DFT results

* Lu5Re2C7 (No. 65): r2SCAN volume 13.3 Å³ per atom
* Na2ZnSiSe4 (No. 82): r2SCAN+rVV10 volume 25.0 Å³ per atom
* PbCd(CO3)2 (No. 148): r2SCAN volume 13.1 Å³ per atom
* NaInSe2 (I-42d): r2SCAN+rVV10 volume 29.4 Å³ per atom [experimental value: NaInSe2 (R-3m): volume = 23.79 Å³/atom (diffraction)]
* Sr2GeSiC6 (P-6m2): r2SCAN volume 15.1 Å³ per atom
* LiLa2SbO6 (No. 148): PBEsol volume 12.5 Å³ per atom [experimental value: LiLa2SbO6 (P21/c): volume = 12.81 Å³/atom (diffraction)]
* KPbClF2 (No. 63): r2SCAN+rVV10 volume 20.7 Å³ per atom
* K2O2 (No. 64): r2SCAN+rVV10 volume 18.4 Å³ per atom [experimental value: volume = 19.10 Å³/atom (diffraction)]
* K2Mg3AgSb3 (No. 189): r2SCAN volume 28.2 Å³ per atom
* CaMgBr4 (No. 166): r2SCAN+rVV10 volume 29.2 Å³ per atom
* Pb2(CO3)I2 (No. 14): r2SCAN+rVV10 volume 22.0 Å³ per atom
* UTeO5 (No. 40): r2SCAN+rVV10 volume 16.9 Å³ per atom [experimental value: UTeO5 (Pca21): volume = 15.30 Å³/atom (diffraction)]
* Re2O5 (No. 139), no spin: r2SCAN volume 16.9 Å³ per atom
* rock-salt TiN (Fm-3m): r2SCAN+rVV10 volume 9.4 Å³ per atom [experimental value: volume = 9.49 Å³/atom (diffraction)]
* 2H-MoSe2 (No. 194): rev-vdW-DF2 volume 20.5 Å³ per atom
* (H3O)Ge2HBr2 (R3m): r2SCAN+rVV10 volume 17.9 Å³ per atom